Simulation summary

CaIn2O4 (Cmcm), (100) plane strained biaxially by +0.5% by r²SCANh -> calculated band gap 3.1 eV; vs measured: unstrained CaIn2O4 (orthorhombic, Pnma): band gap 3.88 eV (powder, diffuse reflectance)
YBi3Se4F4 (P3m1) by HSE06+D3(BJ) -> calculated band gap 2.5 eV
Rb2AlGaSiGe (Cm) by r²SCANh -> calculated band gap 0.7 eV
BaAg2P2 (I4/mmm) by HSE -> calculated band gap 0.0 eV
Sr2AsBr (R-3m), (0001) plane strained biaxially by +1.2% by GGA-PBEsol -> calculated band gap 1.3 eV
CuO (P4_2/mmc), (100) plane strained biaxially by +4.5%, remaining dimensions unchanged by LDA (VWN) -> calculated band gap 0.0 eV
rhombohedral KNbO3 (R3m) by GLLB-SC -> calculated band gap 4.5 eV
KNaPH (P3m1) by rMGGAC -> calculated band gap 2.0 eV
KBiS2 (R3m), pressurized to 3 GPa by DD-RSH-CAM -> calculated band gap 2.3 eV; vs measured: KBiS2 (R-3m) at ambient pressure: band gap 1.55 eV (powder, diffuse reflectance)
NbMoN (P4/nmm) by HISS -> calculated band gap 0.0 eV
Ba3Be3As2PH3 (R3) by evGW0@r²SCAN -> calculated band gap 2.4 eV
CaCdSn2O6 (Imm2), on the lattice of CaMgSn2O6 by LDA -> calculated band gap 1.8 eV
CaIn2PbBr6 (R3) by r²SCAN -> calculated band gap 3.4 eV
HfNiBi (F-43m), (110) plane strained biaxially by -3% by HSE -> calculated band gap 0.0 eV
Cd2GeO4 (C2/m), constrained to the Cd2HfO4 lattice by HISS+SOC -> calculated band gap 2.3 eV; vs measured: unstrained Cd2GeO4 (amorphous): optical gap 3.4 eV
SrCaMgSe3 (C2/c) by r²SCAN -> calculated band gap 2.8 eV
Sc2Se2Te (Immm) by DD-RSH-CAM (remark: doubtful: the k-points may have missed a band edge, or a crossing of bands) -> calculated band gap 1.7 eV
La2SnSe (R-3m) by HSE -> calculated band gap 0.0 eV
TiTaNb2C2 (P3m1) by HSE -> calculated band gap 0.0 eV
MgTe (R-3m) by CAM-B3LYP -> calculated band gap 5.5 eV; vs measured: MgTe (phase not stated): band gap 3.49 eV
Si3As4 (P-43m) by HSE -> calculated band gap 1.0 eV
γ-TiCu (P4/nmm), (110) plane strained biaxially by +1.5% by HSE -> calculated band gap 0.0 eV
Ti2Ge5C7 (R3m), (0001) plane strained biaxially by +1.2% by GGA-PBEsol -> calculated band gap 1.0 eV
Ti5C2N3 (P-6m2) by HISS -> calculated band gap 0.0 eV